At the PBE+rVV10L level, InBi intermetallic in Pmmn, #59 shows a formation energy of 0.0 eV/atom.
When SiO2 (rutile (stishovite), P42/mnm) is measured, the highest zone-centre phonon is 967 cm⁻¹ (Raman scattering). According to PBEsol, SiO2 in P212121, #19 (remark: without LO-TO splitting) has a highest zone-center phonon of 1184 cm-1.